[DFT-PBEsol] CdMg2Te2Se (Cmc2_1, orthorhombic): incompressibility = 41 GPa
[MACE-MPA-0 (machine-learned potential)] VFeF6 (R-3), -1% biaxial strain in the (0001) plane (remark: without LO-TO splitting): highest phonon wavenumber at q = 0 (without LO–TO splitting) = 512 cm⁻¹
[DFT-PBEsol] Pd3PtW2 (Pmm2, orthorhombic): vL (polycrystal) = 5.254 km s⁻¹, polycrystalline transverse sound velocity = 2.806 km s⁻¹, Debye temperature from elastic constants = 381.1 K
[DFT-PBEsol] Hg2TeS (P-4m2): density ρ = 7.790 g/cm^3, mean NN distance = 2.642 Å, average distance between Te and its 4 nearest neighbours = 2.789 Å, average distance between S and its 4 nearest neighbours = 2.594 Å
[PET-OMAD-S (machine-learned potential)] YAgSi (P63mc): shear modulus (VRH average) = 52.43 GPa, Hill Young's modulus EH = 131.9 GPa, c11 = 175.4 GPa, c12 = 72.94 GPa, c13 = 59.07 GPa, c33 = 110.5 GPa
[DFT-PBEsol] Al2Ga2PSbAs2 (Fmm2, orthorhombic): reciprocal of the direction-averaged inverse hole effective mass = 0.171 m_0, shear modulus (VRH average) = 39.52 GPa, Hill Young's modulus EH = 99.51 GPa, ω_max(Γ) of the simulation cell = 406.9 cm⁻¹, enthalpy of mixing ΔH_mix from the Fmm2 end members Ga2Al2PAs3 and Ga2Al2PSb3 = 8.764 meV/atom, VRH Poisson's ratio = 0.259
[HSE12s] sodium nickel oxide (P2_1/c, monoclinic), +1.5% shear strain between [100] and [010]: largest atomic spin magnetic moment = 0.989 Bohr magnetons, total energy per atom referenced to zero strain = 0.447 meV/atom, shear stress τ = 1.010 GPa [lab value: unstrained NaNiO2 (monoclinic Jahn-Teller distorted layered structure, C2/m): ordered moment = 1 μB (powder, for Ni, neutron diffraction)]
[rev-vdW-DF2] Al2Co3Ge (Cmmm, orthorhombic): net magnetic moment μ = 0.22 μB per atom